First-principles data

- tetragonal PbSb (space group #119): DFT (PBEsol) volume per atom 30 Å^3/atom
- cubic Sn3PbTe4 (space group #221): WC calculated bandgap energy 0.0 eV
- orthorhombic Si2As2O (space group #36), -0.75% biaxial strain in the (100) plane: DFT (PBEsol) harmonic mean of the directional hole effective masses 0.574 m_0, strain energy Es 0.451 meV per atom, mean in-plane stress σ∥ (positive = tensile) -0.406 GPa
- cubic Mn4Au3AgO12 (space group #204): PBE+U formation energy -1.2 eV atom⁻¹
- tetragonal ordered Sn1.5Ge0.5C (space group #119): DFT (LDA) (remark: without LO-TO splitting) highest phonon wavenumber at q = 0 (without LO–TO splitting) 565 1/cm
- monoclinic Ti4SSe6Te (space group #6): DFT (LDA) (remark: doubtful: it includes the strain energy of another functional's geometry) formation energy -1.0 eV atom⁻¹
- monoclinic InGa2Al3P6 (space group #8), -1.6% uniaxial strain along [001]: SevenNet-l3i5 (machine-learned potential) volume per atom 22 Å^3/atom
- trigonal CdZnSeTe (space group #156), +1.5% biaxial strain in the (10-10) plane: PET-OMat-S (machine-learned potential) volume per atom 30 Å^3/atom
- cubic Ni3Fe (space group #225): SevenNet-l3i5 (machine-learned potential) total energy with respect to the Pm-3m structure 86.80 meV per atom
- orthorhombic CoNiGeSi (space group #25), +2.4% uniaxial strain along [001]: DFT (PBE) (remark: doubtful: it relaxed to a cell whose proportions differ from the given one's by over 8%) calculated bandgap energy 0.0 eV
- Sc5InN6 (space group Cmmm), +2% biaxial strain in the (100) plane, other dimensions held: AM05 electron effective mass 0.26 m_0
- rhombohedral ordered Ge0.2Si0.8C (space group #160), at 10 GPa: DFT (PBEsol) volume per atom 10 Å^3/atom
- MoSe2, ultrathin sheet: WC E_vac − E_CBM 3.8 eV
- OsNi2Si (space group Fm-3m), on the lattice of MnNi2Si: DFT (PBEsol) average nearest-neighbour interatomic distance 2.434 Å, average Os-site bond length (8 nearest neighbors) 2.434 Å
- cubic Cs2GeCl6 (space group #225): DFT (PBE) electron effective mass 0.76 m_0
- orthorhombic EuPtAlGe2 (space group #44): DFT (r2SCAN) (remark: doubtful: it includes the strain energy of another functional's geometry) formation energy -0.8 eV atom⁻¹
- Mg2Hg2Se3Te (space group Pm): DFT (PBEsol) formation energy -0.6 eV atom⁻¹
- Pt4Ni2Ge3 (space group Amm2): DFT (LDA) calculated bandgap energy 0.0 eV
- CoPt2Ni2Si4 (space group P3m1), -1% uniaxial strain along [0001]: DFT (PBE) a 3.948 Å, lattice parameter c 9.527 Å, crystallographic density Dx 8.766 g/cc, average nearest-neighbour interatomic distance 2.309 Å, shortest Si nearest-neighbour distance 2.195 Å, d_max from Si to its first coordination shell 2.662 Å
- monoclinic NaHZr2O5 (space group #8): DFT (PBEsol) harmonic mean of the directional hole effective masses 1.648 m_0
- cubic TiMoPt4 (space group #216): DFT (PBEsol) magnetic moment 0.2 μ_B/atom
- rhombohedral ordered MgS0.2Se0.8 (space group #160): DFT (PBEsol) volume per atom 25 Å^3/atom
- tetragonal WSO6 (space group #99): LDA+U (remark: doubtful: it relaxed to a cell whose proportions differ from the given one's by over 8%) calculated min. direct gap 1.407 eV
- NaNb4O5F (space group P4/mmm), +2% biaxial strain in the (001) plane: DFT (r2SCAN) volume per atom 13 Å^3/atom
- monoclinic Mg6CdZnO8 (space group #10), +1.5% biaxial strain in the (010) plane, other dimensions held: DFT (r2SCAN) average nearest-neighbour interatomic distance 2.125 Å, shortest Cd nearest-neighbour distance 2.294 Å, d_max from Cd to its first coordination shell 2.298 Å
- HfZr2AlN4 (space group Pmm2): DFT (r2SCAN) volume per atom 11 Å^3/atom
- orthorhombic TaW (space group #65): PET-MAD-S 1.6 (machine-learned potential) formation energy -0.1 eV atom⁻¹
- orthorhombic HfGeO4 (space group #47): PBE0@PBE calculated bandgap energy 3.4 eV
- Sc2AlGa3N6 (space group Cm): DFT (PBE) average Al-site bond length (5 nearest neighbors) 2.071 Å
- Y3Sc4N7 (space group C2/m), -3.6% biaxial strain in the (001) plane, other dimensions held: DFT (PBE) average nearest-neighbour interatomic distance 2.236 Å, shortest Y nearest-neighbour distance 2.309 Å, d_max from Y to its first coordination shell 2.396 Å
- GeSb2Te4 (space group R-3m): DFT (r2SCAN) density of states within about 0.2 eV of the Fermi energy 0.310 states/eV per atom
- C14 Laves phase TiFe2 (space group P63/mmc): LAK (remark: doubtful) density of states within about 0.4 eV of the Fermi energy 0.549 states/eV per atom, spin polarization ratio near the Fermi energy -2.25 %, largest single-site spin moment (m_max) 2.436 Bohr magnetons [experiment: ordered moment = 1.4 μB (for Fe, the largest, on the 6h site, at 4 K)]